Mg2PSe in Cm / HSE / calculated band-gap energy: 1.9 eV
Ba4TeI4 in C2/m, No. 12 / r2SCAN+rVV10 / calculated band-gap energy: 0.0 eV
Zn2(HPO3)2·5H2O in P-1, No. 2 / HSE / calculated band-gap energy: 7.1 eV
LaMoN3 in P21/m / HSE / calculated band-gap energy: 2.3 eV
Sr2Ag4SbAs3 in P-4m2, No. 115 / HSE / calculated band-gap energy: 0.0 eV
SrCuMnTe3 in Cmcm, No. 63 / HSE / calculated band-gap energy: 0.0 eV
Ba4Ce3O10 in I4/mmm, No. 139 / r²SCAN / calculated band-gap energy: 2.7 eV
Ba4CaU3O12 in C2/m / r2SCAN+U / calculated band-gap energy: 0.7 eV
Y3RhPt2Sn3 in P-62m, No. 189 / HSE / calculated band-gap energy: 0.0 eV
BaB12H12 in P31c, No. 159 / HSE / calculated band-gap energy: 7.0 eV
Ru2TiSi in P4/mmm / HSE / calculated band-gap energy: 0.0 eV [observed: Ru2TiSi (Fm-3m): band gap 0.24 eV (polycrystal)]
Ba2RhAuAs2 in P-6m2, No. 187 / HSE / calculated band-gap energy: 0.0 eV